Computed values

## BiMnO₄ [P2/c]
HSE results
calculated least direct gap: 1.27 eV
calculated band gap with spin-orbit coupling: 1.22 eV

## Co₄GaNb [F-43m]
r²SCAN results
mean Bader charge (Nb): 1.13 e
mean Bader charge (Co): -0.30 e
mean Bader charge (Ga): 0.09 e

## PdRu₂Sc₃Sn₃ [P-62m]
r²SCAN results
nearest neighbours (Pd–Sn): 2.73 Å
nearest neighbours (Ru–Sn): 2.74 Å
nearest neighbours (Sc–Ru): 2.89 Å

## KCdSbSe3 [P21/m], 121Sb Mössbauer spectrum
r2SCAN+rVV10 results
isomer shift against InSb (Sb): -7.09 mm/s
quadrupole coupling (Sb): 6.82 mm/s
field gradient Vzz (Sb): -15.6 ×10²¹ V/m²
field gradient's asymmetry (Sb): 0.01

## C₁₄H₂₆CoO₆ [P-1]
r2SCAN+rVV10 results
formation energy: -0.39 eV per atom

## C4H4Cl4O3 [P21/c]
r2SCAN+rVV10 results
volume: 13.6 Å³ per atom
lab value: volume = 14.61 Å³/atom (293 K, diffraction)

## BaYFe4O7 [P21]
r2SCAN+U results
elastic constant (C11): 150 GPa
elastic constant (C12): 106 GPa
elastic constant (C13): 78.1 GPa
elastic constant (C22): 182 GPa
elastic constant (C23): 102 GPa
elastic constant (C33): 165 GPa

## KMnP₂Se₇ [P1]
r2SCAN+rVV10 results
quadrupole coupling size (Mn): 9.09 MHz
highest NQR line (Mn): 2.71 MHz

## Gd3TaO7 [Cmcm]
r²SCAN results
nearest neighbours (Ta–O): 1.96 Å
nearest neighbours (Gd–O): 2.23 Å

## AuGe₂Zr [P4/nmm]
r²SCAN results
states at the Fermi level: 0.39 per eV per atom

## C₂CoMnSc [I-4m2]
r²SCAN results
states at the Fermi level per eV per atom of its element (Sc 3d): 0.59
states at the Fermi level per eV per atom of its element (Mn 3d): 0.95
states at the Fermi level per eV per atom of its element (Co 3d): 0.41
states at the Fermi level per eV per atom of its element (C 2p): 0.15

## PbC4N6 [Pnma]
r²SCAN results
calculated band gap: 4.07 eV